First-principles data

Crystal & Symmetry & Theory & Volume [Å³ per atom] & experiment \\
\hline
Ge$_2$W$_3$O$_{13}$ & P1, #1 & r²SCAN & 14.9 & - \\
BiTa$_3$S$_6$ & P6$_3$/mcm, #193 & r²SCAN & 20.8 & - \\
CaGeN2 & I-42d & r²SCAN & 13.1 & - \\
GaPO$_4$ & I-4, #82 & r2SCAN+rVV10 & 14.3 & GaPO4 (P3121): volume = 12.74 Å³/atom (293 K, diffraction) \\
CaRh$_2$O$_4$ & Pnma, #62 & r²SCAN & 10.8 & volume = 10.48 Å³/atom (diffraction) \\
Zr$_2$NbBeB$_5$ & Amm2, #38 & r²SCAN & 10.2 & - \\
Ru2Ir2BeSi2 & Pnma & GGA-PBEsol & 12.3 & - \\
Na2Pd5P3 & C2/c & r²SCAN & 17.0 & - \\
Sc2ZnB6 & Pbam & r²SCAN & 9.6 & - \\
PaOsSb$_3$ & Pbcm, #57 & r²SCAN & 23.6 & - \\
InGeSiAs & Pmn2$_1$, #31 & r2SCAN+rVV10 & 24.3 & - \\
NiPt$_7$Si$_8$ & Pm, #6 & r²SCAN & 14.7 & - \\
NaZnMoO$_4$(OH) & Pnma, #62 & r2SCAN+rVV10 & 12.1 & volume = 12.46 Å³/atom (diffraction) \\
Na$_3$LiPd$_2$C$_8$ & Pm, #6 & HSE & 15.1 & - \\
YGaAlSi & Cmcm, #63 & r²SCAN & 18.9 & - \\
Cs3CdGaS4 & P212121 & HSE & 35.1 & - \\
MgAu$_2$HfS$_4$ & C2/c, #15 & HSEsol & 21.9 & - \\
LiAl$_4$O$_5$(OH)$_3$ & Cm, #8 & r²SCAN & 7.8 & - \\
Sr$_6$Ni$_5$O$_{15}$ & R-3, #148 & r2SCAN+U & 12.4 & - \\
TlAlO2 & R32 & r2SCAN+rVV10 & 14.6 & TlAlO2 (R-3m): volume = 14.90 Å³/atom (diffraction) \\
Sm$_5$TaMoO$_{12}$ & C2, #5 & r²SCAN & 14.2 & - \\
Nb$_7$Si$_2$N$_{10}$ & P6$_3$/mmc, #194 & r²SCAN & 10.8 & - \\
CsAu3Ga4 & P4/mmm & r2SCAN+rVV10 & 23.6 & - \\
YNbN$_2$ & R3m, #160 & r²SCAN & 12.3 & - \\